First-principles data

PET-MAD-S 1.6+D3(BJ) (machine-learned potential) gives Ruddlesden-Popper Sr2TiO4 (I4/mmm, no. 139) ((100) biaxial strain, ε = -1.5%) a V/N of 13 Å^3/atom. Experiment gives unstrained Sr2TiO4 (I4/mmm) a volume of 13.58 Å³/atom (diffraction). DFT-PBE gives trigonal GaAlSbBi (P3m1, no. 156) ((0001) biaxial strain, ε = +1.5%) a V/N of 32 Å^3/atom. DFT-r2SCAN gives tetragonal PbTiN2 (P4/nmm, no. 129) ((100) biaxial strain, ε = -3.6%) a V/N of 14 Å^3/atom. DFT-r2SCAN predicts that trigonal In2GaSbAs2 (P3m1, no. 156) has a V/N of 29 Å^3/atom. PET-OMAD-S (machine-learned potential) predicts that rhombohedral Al4HfZrC5 (R3m, no. 160) (at a pressure of 1.5 GPa) has a V/N of 12 Å^3/atom. DFT (LDA) predicts that orthorhombic V2WMoS8 (Pmm2, no. 25) has a V/N of 16 Å^3/atom. rev-vdW-DF2 gives trigonal WHfSTe3 (P3m1, no. 156) a V/N of 26 Å^3/atom. DFT-PBE gives monoclinic CoPtPd2Si4 (Pm, no. 6) a V/N of 14 Å^3/atom. rSCAN gives ZnTe (F-43m) a V/N of 29 Å^3/atom. Experiment gives it a volume of 28.08 Å³/atom (diffraction). DFT-PBE gives HfNbO4 (Pmn21) a V/N of 12 Å^3/atom. SevenNet-l3i5 (machine-learned potential) predicts that MgZnSc4O8 (F-43m) (-1.2% uniaxial strain along [001]) has a V/N of 12 Å^3/atom. PET-OMat-S (machine-learned potential) predicts that rock-salt TiN (Fm-3m) (at 6 GPa) has a V/N of 9 Å^3/atom. As measured, TiN (Fm-3m) at ambient pressure has a volume of 9.51 Å³/atom (diffraction). PET-OMAD-S (machine-learned potential) gives tetragonal Ba2TiZrO6 (P4/mmm, no. 123) (at a pressure of 3 GPa) a V/N of 13 Å^3/atom. DFT-r2SCAN gives cubic Mo3Sb7 (Im-3m, no. 229) a V/N of 22 Å^3/atom. GFN1-xTB (tight binding) predicts that hexagonal SnSi2 (P6/mmm, no. 191) (remark: doubtful: it relaxed to a cell whose proportions differ from the given one's by over 8%) has a V/N of 17 Å^3/atom. DFT-PBEsol gives rhombohedral FeMg3S8 (R-3, no. 148) a V/N of 17 Å^3/atom. DFT-PBEsol gives cubic V2MoRu (Fm-3m, no. 225) (at a pressure of 4.5 GPa) a V/N of 13 Å^3/atom. GFN1-xTB (tight binding) predicts that rock-salt VC (at a pressure of 3 GPa) has a V/N of 9 Å^3/atom. Experimentally, VC (Fm-3m) at ambient pressure has a volume of 9.14 Å³/atom (diffraction). MACE-MPA-0 (machine-learned potential) gives monoclinic Hf5SnN6 (C2/m, no. 12) ((010) biaxial strain, ε = -2.4%) a V/N of 12 Å^3/atom. MACE-MPA-0 (machine-learned potential) predicts that tetragonal CdIn2Se4 (P-42m, no. 111) has a V/N of 31 Å^3/atom. DFT-PBEsol gives tetragonal CsRbPb2Br6 (P4/mmm, no. 123) a V/N of 40 Å^3/atom. MACE-MPA-0 (machine-learned potential) predicts that orthorhombic WMoN2 (Pmm2, no. 25) (uniaxial strain ∥ [001]: -2.4%) has a V/N of 10 Å^3/atom. DFT-PBEsol gives rhombohedral Na2SnWO6 (R-3, no. 148) ((0001) biaxial strain, ε = +0.75%) a V/N of 12 Å^3/atom. PET-OMat-S (machine-learned potential) predicts that RuNi (P3m1) has a V/N of 12 Å^3/atom. PBE+D3 gives tetragonal Sb2S2Te (I4/mmm, no. 139) a V/N of 26 Å^3/atom. DFT-PBEsol gives GeSi2O6 (C2) (+2.4% uniaxial strain along [001]) a V/N of 13 Å^3/atom. DFT-PBEsol gives tetragonal Mn2AuZn (P4/mmm, no. 123) a V/N of 14 Å^3/atom. EAM (force field) predicts that FeCuPdNi (Pmm2) has a V/N of 13 Å^3/atom. DFT-PBEsol gives tetragonal K2Si2O5 (I4_1/a, no. 88) a V/N of 16 Å^3/atom. When K2Si2O5 (Cc) is measured, the volume is 15.15 Å³/atom (150 K, diffraction). PBEsol+D3(BJ) gives 3C-SiC (F-43m) (+2.4% uniaxial strain along [110]) a V/N of 10 Å^3/atom. Measurements on unstrained SiC (F-43m) find a volume of 10.35 Å³/atom (diffraction). TPSS gives tetragonal MoH (P4_2/mmc, no. 131) a V/N of 9 Å^3/atom. MACE-MPA-0 (machine-learned potential) predicts that hexagonal Ga2AlSb3 (P6_3mc, no. 186) has a V/N of 30 Å^3/atom.